Computed values

With DFT-PBEsol, we obtain for a neutral vacancy on the tin sublattice (site 1 of 3) in SnSiGe2 (Pm, monoclinic) (supercell of 24 atoms) an electronic density of states near the Fermi level (within about 0.4 eV) of 0.228 states/eV per atom.
Calculations on the rock salt SrS(110) surface (12.9 Å thick film) with DFT-PBE yield an average nearest-neighbor distance of 2.936 Å, a slab thickness d between the centres of the outermost atoms of 10.64 Å and a shortest interatomic distance d_min of 2.891 Å.
Calculations on MgGeO3 (C2/m, monoclinic) with PBE+D3 yield a theoretical VBM–CBM gap of 2.3 eV. In the lab, MgGeO3 (Pbca) shows an optical gap of 5.68 eV (polycrystal, 295 K, diffuse reflectance).
With DFT-PBE, we obtain for a neutral vacancy on the gallium sublattice in gallium phosphide (GaP) (R-3m, rhombohedral) (supercell of 28 atoms) a mean radial displacement of the defect's first coordination shell (positive outward) of 0.003 Å and a maximum atomic displacement in the host lattice of 0.538 Å.
With HSE06@PBE, we obtain for an ultrathin sheet of ZnSnI2Br4 an E_vac − E_CBM of 4.8 eV.
Calculations on a neutral gallium-on-arsenic antisite in SC16 GaAs (Ga-rich case, periodic cell with 32 atoms) with DFT-PBE yield a formation energy E_f of 0.6 eV.
With DFT-PBE, we obtain for the (100) face of platinum nickel silicide (PtNiSi2) (Pmn2_1, orthorhombic) (7.0 Å thick film) a surface energy σ of 1.6 J m⁻².
Calculations on a neutral magnesium-on-copper antisite in S-phase MgCuAl2 (supercell of 32 atoms) with DFT-r2SCAN yield an electronic density of states near the Fermi level (within about 0.4 eV) of 0.246 states/eV per atom.
Calculations on a neutral Ga-on-Al antisite in Ga2AlP3 (I-4m2) (30-atom cell, from the pure elements) with DFT-PBEsol yield a formation energy E_f of 0.3 eV.
Calculations on a tin-on-copper substitution in lithium osmium copper oxide (LiOs2CuO6) (R32, rhombohedral) (1 of 4 replaced) with DFT-PBEsol yield an electronic density of states near the Fermi level (within about 0.4 eV) of 0.599 states/eV per atom.
Calculations on the (001) face of barium nickel arsenide (BaNi2As2) (C2/m, monoclinic) (11.9 Å thick film) with DFT-PBEsol yield a workfunction of 4.2 eV.
With r2SCAN+D3(BJ), we obtain for an ultrathin sheet of Sn3SSe5 (Cm, monoclinic) (N = 2 layers) (remark: doubtful) an effective mass of electrons of 0.32 mₑ.
With optB86b-vdW, we obtain for the (010) surface of MgZnO2 (Pmc21) (5.6 Å film) a theoretical VBM–CBM gap of 2.0 eV. In experiments on Mg0.5Zn0.5O (alloy), the band gap is 4.5 eV (film).
With DFT-PBE, we obtain for the Mg4TeSe3(11-20) surface (R3m, rhombohedral) (8.7 Å thick film) an E_vac − E_CBM of 3.5 eV.
With DFT-PBE, we obtain for Y2Sc6AlGaN10 (P1) a mh* (harmonic average over directions) of 0.478 mₑ.
With DFT-r2SCAN, we obtain for the (11-20) face of Ru-Ir compound RuIr (R-3m, rhombohedral) (6.7 Å thick film) an electronic density of states near the Fermi level (within about 0.2 eV) of 1.226 states/eV per atom.